How well do first-principles methods describe Ce2O2Te (I4/mmm)?

Volume. Calculations give 21.08 Å³/atom with GGA-PBE, 21.58 Å³/atom with r²SCAN, 20.04 Å³/atom with GGA-PBEsol, 20.29 Å³/atom with PBE+D3(BJ) and 21.03 Å³/atom with MACE-MPA-0 (machine-learned potential). In the lab it is 21.38 Å³/atom (diffraction) and 21.57 Å³/atom (diffraction).

Lattice constant c. Calculations give 12.87 Å with GGA-PBE and 12.63 Å with GGA-PBEsol. Experiment gives 12.892 Å (powder X-ray diffraction).

Band gap. Calculations give 0.00 eV with GGA-PBEsol, 2.46 eV with HSE, 0.00 eV with PBE+D3(BJ), 0.28 eV with r²SCAN, 0.00 eV with PBEsol+SOC, 0.00 eV with GGA-PBE and 0.00 eV with WC. Experiment gives 2.1 eV (optical gap, roughly, at an unstated temperature, from a diffuse-reflectance Tauc plot, on a powder).